Calculated properties

According to DFT (PBE), a 2D form of ordered Cd$_{0.5}$Zn$_{0.5}$Cl$_2$ (biaxial in-plane strain ε = +1%) has a VBM depth below vacuum of 7.96 eV.
In the lab, unstrained Cu2SnS3 (Cc) shows a volume of 20.06 Å³/atom (293 K, diffraction). At the WC level, Cu$_2$SnS$_3$ (Cc) (-2.4% equibiaxial strain in (001)) shows a mean atomic volume of 19.3 Å3/atom.
At the HSE06@PBE level, ordered Ba$_{0.5}$Sr$_{0.5}$F$_2$ (P4/mmm) shows a calculated E$_{gap}$ of 8.62 eV.
According to DFT (PBEsol), FeCoPt$_2$ (Fm$\bar{3}$m) (remark: not the ground state; doubtful) has a magnetic moment per atom of 1.39 μB/atom.
According to HSE03, Ga$_3$PAsSb (Imm2) has a calculated smallest valence-to-conduction band gap at the same k-point of 0.729 eV.
At the SevenNet-0 (machine-learned potential) level, MgZnHfSe$_4$ (C2/m) shows a VRH shear modulus G of 12.51 GPa and a Young's modulus (Voigt–Reuss–Hill average) of 33.40 GPa.
According to DFT (PBE), PtSnTa$_2$Se$_8$ (P3m1) (remark: doubtful: it includes the strain energy of another functional's geometry) has a heat of formation of -0.52 eV/atom.
According to r2SCAN meta-GGA, Mn3Co3Sn2 (Amm2) (-3% biaxial strain in the (001) plane) (remark: doubtful) has an elastic strain energy of 16.86 meV/atom and a mean in-plane normal stress in the tension-positive convention of -6.255 GPa.
When unstrained LiNbO3 (R3c) is measured, the static permittivity is 28 (single crystal, 298 K, component along modulating field). At the DFT (PBEsol) level, ferroelectric LiNbO$_3$ (-0.5% equibiaxial strain in (10$\bar{1}$0)) shows a static ε$_r$ of 38.6.
According to DFT (PBEsol), ordered PbGe$_{0.5}$Sn$_{0.5}$ (R3m) has a calculated E$_{gap}$ of 0.00 eV.
At the DFT (PBEsol) level, In3Ga2N5 (Cm) (+0.75% uniaxial strain along [010]) shows a longest In–X distance (X = first-shell neighbor) of 2.176 Å and a mean transverse normal strain of -0.219 %.
According to SevenNet-0 (machine-learned potential), CaTi4O8 (R-3m) has a mean atomic volume of 13.4 Å3/atom.